Calculated properties

| crystal | symmetry | theory | remark | calculated bandgap energy [eV] | experiment |
|---|---|---|---|---|---|
| Ag2BiF6 | C2/m | HSE06 | - | 0.81 | - |
| Rb3Ho2YSe6 | C2/m | r²SCAN+rVV10 | 4f levels left out | 2.26 | - |
| YTaO4 | P21/c | r2SCAN | - | 3.27 | YTaO4 (P2/c): optical gap 5.1 eV (at an unstated temperature, from absorption and luminescence, on a powder) |
| Pb5MnSb2O11 | Cmcm | HSE06 | - | 2.28 | - |